HSE06 run on HfGeO4 [I41/a], Ru substituting for Hf, 1 in 4 (remark: doubtful) finished: calculated widest band gap in the vicinity of the Fermi level = 2.223 eV
DD-PBE0 run on ilmenite-type CuVO₃ [R3̄], yttrium at the vanadium position (Y_V), 1 in 8 finished: calculated widest band gap in the vicinity of the Fermi level = 0.485 eV, calculated highest occupied to lowest unoccupied eigenvalue gap = 0.000 eV, net spin magnetic moment per cell = 2 μ_B, highest spin moment of any atom = 0.369 μ_B
HSE06 run on indium gallium nitride In₃Ga₂N₅ [Imm2], oxygen at the nitrogen position (O_N) (site 3 of 3), 1 in 15 finished: calculated widest band gap in the vicinity of the Fermi level = 0.823 eV, calculated highest occupied to lowest unoccupied eigenvalue gap = 0.000 eV
mBEEF run on In₆AlP₆As [R3m] finished: calculated widest band gap in the vicinity of the Fermi level = 0.961 eV, calculated highest occupied to lowest unoccupied eigenvalue gap = 0.961 eV
PBEsol run on CdZn4SeTe4 [Cm] finished: calculated widest band gap in the vicinity of the Fermi level = 0.342 eV, calculated highest occupied to lowest unoccupied eigenvalue gap = 0.342 eV
HISS run on calcium lanthanum oxide CaLa₂O₄ [Fd3̄m], sulfur at the oxygen position (S_O), 1 in 32 finished: calculated widest band gap in the vicinity of the Fermi level = 4.989 eV, calculated highest occupied to lowest unoccupied eigenvalue gap = 4.989 eV
HSE06 run on K₁₆BC₁₅ [P2] finished: calculated widest band gap in the vicinity of the Fermi level = 2.074 eV, calculated highest occupied to lowest unoccupied eigenvalue gap = 2.074 eV, highest spin moment of any atom = 0.165 μ_B
HISS+SOC run on zirconium monosulfide [I4₁md], hafnium at the zirconium position (Hf_Zr), 1 in 18 finished: calculated widest band gap in the vicinity of the Fermi level = 0.374 eV, calculated highest occupied to lowest unoccupied eigenvalue gap = 0.374 eV; vs measured: undoped ZrS (NaCl type, Fm-3m): band gap = 0 eV (a metal, no gap)
HSE06 run on ilmenite zinc metastannate, niobium at the tin position (Nb_Sn), 1 in 8 finished: calculated widest band gap in the vicinity of the Fermi level = 3.290 eV, calculated highest occupied to lowest unoccupied eigenvalue gap = 0.000 eV; vs measured: undoped ZnSnO3 (R-3): band gap = 3.7 eV (powder, optical absorption)
HSE06 run on beryllium diphosphide [C2/c], boron at the beryllium position (B_Be) (site 2 of 2), 1 in 8 finished: calculated widest band gap in the vicinity of the Fermi level = 0.964 eV, calculated highest occupied to lowest unoccupied eigenvalue gap = 0.000 eV
RS-DDH run on CaSn2S5 [Pmmn] finished: calculated widest band gap in the vicinity of the Fermi level = 2.583 eV, calculated highest occupied to lowest unoccupied eigenvalue gap = 2.583 eV
HSE06 run on Rb₂PdF₂Cl₂ [Cmmm], selenium at the chlorine position (Se_Cl), 1 in 8 finished: calculated widest band gap in the vicinity of the Fermi level = 1.623 eV, calculated highest occupied to lowest unoccupied eigenvalue gap = 1.623 eV, net spin magnetic moment per cell = 1 μ_B, highest spin moment of any atom = 0.484 μ_B
HSE06 run on lithium yttrium scandium selenide Li₂YScSe₄ [P2/m] finished: calculated widest band gap in the vicinity of the Fermi level = 2.234 eV, calculated highest occupied to lowest unoccupied eigenvalue gap = 2.234 eV
HSE06 run on anticotunnite lithia, palladium at the lithium position (Pd_Li) (3-fold site), 12.5% Pd finished: calculated widest band gap in the vicinity of the Fermi level = 1.890 eV, calculated highest occupied to lowest unoccupied eigenvalue gap = 1.890 eV, net spin magnetic moment per cell = 1 μ_B, highest spin moment of any atom = 0.691 μ_B; vs measured: undoped Li2O (Fm-3m): optical gap = 6.6 eV (optical absorption)
PBEsol run on ferroelectric LiNbO3 [R3c], As substituting for O, 1 in 24 (remark: doubtful: the cells may differ in a second way, such as a distortion that only some of them made, so their differences needn't come from the stated change) finished: calculated widest band gap in the vicinity of the Fermi level = 1.542 eV, calculated highest occupied to lowest unoccupied eigenvalue gap = 0.000 eV; vs measured: undoped LiNbO3 (R3c): optical gap = 3.91 eV (UV absorption edge at an absorption coefficient of 20 cm-1)
HSE06 run on Cu₂Al₂Se₃Te [C2], bromine at the selenium position (Br_Se) (site 2 of 2), 1 in 12 finished: calculated widest band gap in the vicinity of the Fermi level = 1.676 eV, calculated highest occupied to lowest unoccupied eigenvalue gap = 0.000 eV
HSE06 run on Cd₃ZnS₃Te [P1], silver at the cadmium position (Ag_Cd) (site 2 of 6), 1 in 12 (remark: doubtful) finished: calculated widest band gap in the vicinity of the Fermi level = 1.091 eV
DD-r²SCANH run on β-UNiO₄, neutral vacant nickel site (Va_Ni), 24-atom cell finished: calculated widest band gap in the vicinity of the Fermi level = 0.709 eV, calculated highest occupied to lowest unoccupied eigenvalue gap = 0.000 eV, net spin magnetic moment per cell = 4 μ_B, highest spin moment of any atom = 1.327 μ_B
HSE06 run on calcium lutetium oxide CaLu₂O₄ [Fd3̄m], neutral vacant oxygen site (Va_O), 28-atom cell finished: calculated widest band gap in the vicinity of the Fermi level = 3.182 eV, calculated highest occupied to lowest unoccupied eigenvalue gap = 2.150 eV
HSE06 run on ilmenite-type zinc metagermanate [R3̄], selenium at the germanium position (Se_Ge), 1 in 8 finished: calculated widest band gap in the vicinity of the Fermi level = 3.065 eV, calculated highest occupied to lowest unoccupied eigenvalue gap = 3.065 eV
HSE06 run on Cd4ZnS3Se2 [Cm] finished: calculated widest band gap in the vicinity of the Fermi level = 1.827 eV, calculated highest occupied to lowest unoccupied eigenvalue gap = 1.827 eV
HSE06 run on H2CuFe2As2O10 [P-1], neutral O vacancy (next to 1 H), 34-atom cell (remark: not the ground state; doubtful) finished: calculated widest band gap in the vicinity of the Fermi level = 3.092 eV, calculated highest occupied to lowest unoccupied eigenvalue gap = 3.092 eV, net spin magnetic moment per cell = 18 μ_B, highest spin moment of any atom = 4.266 μ_B
HISS run on yttrium scandium aluminum nitride YSc₅AlN₇ [Cm] finished: calculated widest band gap in the vicinity of the Fermi level = 1.753 eV, calculated highest occupied to lowest unoccupied eigenvalue gap = 1.753 eV
r²SCAN+D4 run on Na₂TlPO₄ [I4̄2m] finished: calculated widest band gap in the vicinity of the Fermi level = 4.007 eV, calculated highest occupied to lowest unoccupied eigenvalue gap = 4.007 eV
TPSS run on trigonal selenium [P3₁21] finished: calculated widest band gap in the vicinity of the Fermi level = 0.914 eV, calculated highest occupied to lowest unoccupied eigenvalue gap = 0.914 eV; vs measured: band gap = 1.79 eV
optB88-vdW run on BGO [I4̄3d] finished: calculated widest band gap in the vicinity of the Fermi level = 3.712 eV, calculated highest occupied to lowest unoccupied eigenvalue gap = 3.712 eV; vs measured: band gap = 4.1 eV (eulytite, 298 K, approximate value)
r²SCAN0 run on iodine [C2] finished: calculated widest band gap in the vicinity of the Fermi level = 2.339 eV, calculated highest occupied to lowest unoccupied eigenvalue gap = 2.339 eV; vs measured: I (Cmce): band gap = 1.3 eV
LDA+U run on tetragonal barium tungstate, gadolinium at the barium position (Gd_Ba), 1 in 4 finished: calculated widest band gap in the vicinity of the Fermi level = 3.953 eV, calculated highest occupied to lowest unoccupied eigenvalue gap = 0.000 eV
r²SCAN run on hexagonal gallium(III) phosphide, cobalt at the gallium position (Co_Ga), 1 in 18 finished: calculated widest band gap in the vicinity of the Fermi level = 0.599 eV, calculated highest occupied to lowest unoccupied eigenvalue gap = 0.000 eV; vs measured: GaP (P63mc): band gap = 2.19 eV (nanostructure, film, 10 K, photoluminescence excitation)
B1WC run on yttrium scandium aluminum nitride YScAlN₃ [P3m1] finished: calculated widest band gap in the vicinity of the Fermi level = 1.041 eV, calculated highest occupied to lowest unoccupied eigenvalue gap = 1.041 eV
revTPSS run on PbSn4S5 [I4], neutral S-on-Sn antisite, 30-atom cell (remark: doubtful: the cells may differ in a second way, such as a distortion that only some of them made, so their differences needn't come from the stated change) finished: calculated widest band gap in the vicinity of the Fermi level = 0.252 eV, calculated highest occupied to lowest unoccupied eigenvalue gap = 0.252 eV
DD-r²SCANH run on In2AlP3 [C222], neutral P-on-In antisite (site 2 of 3), 48-atom cell finished: calculated widest band gap in the vicinity of the Fermi level = 1.121 eV, calculated highest occupied to lowest unoccupied eigenvalue gap = 0.998 eV